Within PBEsol, the Hg2SeTe (11-20) surface [R3m, no. 160] (d_slab = 9.0 Å) is found to have a surface energy of 0.15 J m-2.
the Al5InSb6 (10-10) surface [P31m, no. 157] (d_slab = 13.1 Å) was studied in r2SCAN, where its electron affinity equals 3.95 eV.
Within WC, the (11-20) surface of CoCuAl3 [P3m1] (8.1 Å film) (remark: doubtful: it includes the strain energy of another functional's geometry) is found to have a surface energy of 1.76 J m-2.
CdSiO3 [Cm] was studied in PBEsol, where its V/N equals 11.0 Å^3/atom. Experiment gives CdSiO3 (P21/c) a volume of 12.62 Å³/atom (293 K, diffraction).